Computed values

| crystal | symmetry | case | measured | method | average volume per atom [Å³/atom] |
|---|---|---|---|---|---|
| InB3N4 | P-43m | at a pressure of 3 GPa | - | GGA-PBEsol | 8 |
| HgMoO4 | C2/c | +2.4% axial strain in the [100] direction | unstrained HgMoO4 (C2/c): volume = 13.58 Å³/atom (diffraction) | GGA-PBEsol | 14 |